{"compound": "TaLi2SbO6", "space_group": "R3, rhombohedral", "system": "external pressure of 12 GPa", "method": "DFT (PBE)", "static dielectric constant": 19.8}
{"compound": "WSSe", "space_group": "Pm, monoclinic", "system": "(001) in-plane biaxial strain of -2.4%", "method": "PBE+D3(BJ)", "remark": "doubtful", "static dielectric constant": 12.6}
{"compound": "CuPt-ordered GaAlAs2", "space_group": "R3m", "method": "DFT (PBE)", "remark": "doubtful", "static dielectric constant": 14.5}
{"compound": "ordered Hf0.25Zr0.75O2", "space_group": "C222, orthorhombic", "system": "(100) in-plane biaxial strain of +3%", "method": "DFT-LDA", "static dielectric constant": 14.1}
{"compound": "CrCaO4", "space_group": "I4_1/amd, tetragonal", "system": "(001) in-plane biaxial strain of -0.75%", "method": "DFT (PBE)", "static dielectric constant": 8.9}
{"compound": "ReO3-type AlF3", "system": "under uniaxial strain of +3% in the [001] direction", "method": "DFT (PBE)", "static dielectric constant": 5.4, "experimental value": "unstrained AlF3 (R-3c): static permittivity 6"}
{"compound": "ordered AlP0.5As0.5", "space_group": "P-4m2, tetragonal", "method": "DFT (PBE)", "static dielectric constant": 11.0}
{"compound": "zinc-blende AlP", "space_group": "F-43m", "method": "DFT-LDA", "static dielectric constant": 10.5, "experimental value": "static permittivity 9.8 (compilation)"}